The (110) surface of NbWC2 (space group P4/mmm, no. 123) (4.4 Å film) was studied in DFT (PBEsol), where its nearest-neighbor distance averaged over all atoms equals 2.093 Å, its z_max − z_min of the slab's atomic positions equals 2.194 Å and its shortest interatomic distance equals 2.057 Å.
In experiments on bulk GaN (wurtzite, P63mc), the band gap is 3.4 eV (at Γ). The (11-20) surface of wurtzite GaN (space group P63mc) (8.0 Å film) was studied in WC, where its calculated direct band gap equals 1.791 eV.
Within revPBE+D3(BJ), ordered Hg0.5Zn0.5Te (space group P-4m2, no. 115) is found to have an atomic volume of 31.2 A^3/atom.
A sheet of MnI2 (space group P-3m1) (3 layers) was studied in r2SCAN meta-GGA (remark: not the ground state), where its conduction band minimum below the vacuum level equals 3.79 eV.
HfPtS4 (space group C2/m, no. 12) was studied in r2SCAN+D3(BJ), where its length of lattice vector a equals 12.84 Å, its unit-cell parameter b equals 3.578 Å, its c-axis length equals 5.944 Å, its ρ equals 6.696 g/cm^3, its nearest-neighbor distance averaged over all atoms equals 2.436 Å and its β angle of the conventional unit cell equals 114.2 degrees.
Within PBE+rVV10L, the (110) surface of InAlN2 (space group I-42d) (10.0 Å film) is found to have a VBM depth below vacuum of 5.36 eV.
The neutral V_N defect (next to 2 In and 4 Sc) in YSc6InN8 (space group Cmmm, no. 65) (32-atom cell, from the pure elements) was studied in PET-OMat-S (machine-learned potential), where its formation enthalpy equals 2.36 eV.
GeBi2Te4 (space group R3m) was studied in rVV10, where its length of lattice vector a equals 4.422 Å and its c-axis length equals 42.31 Å.
The neutral V_Te defect (next to 3 Ge and 3 Sb) in GeSb2Se2Te2 (space group R3m, no. 160) (28-atom cell) was studied in HSE06@PBE, where its calculated largest gap near EF equals 0.500 eV and its calculated energy separation between the highest filled and lowest empty states equals 0.500 eV.
Within DFT (PBEsol), the (001) surface of γ-TiCu (space group P4/nmm, no. 129) (11.7 Å film) is found to have a work function Φ of 4.28 eV.
The (001) surface of Ta3GeSi5 (space group C2, no. 5) (6.6 Å film) was studied in DFT (PBEsol), where its work function Φ equals 4.34 eV.
Measurements on ScB2 (P6/mmm) find a volume of 10.08 Å³/atom (diffraction). Within DFT (PBE), scandium diboride (space group Cmmm, no. 65) is found to have an atomic volume of 10.1 A^3/atom.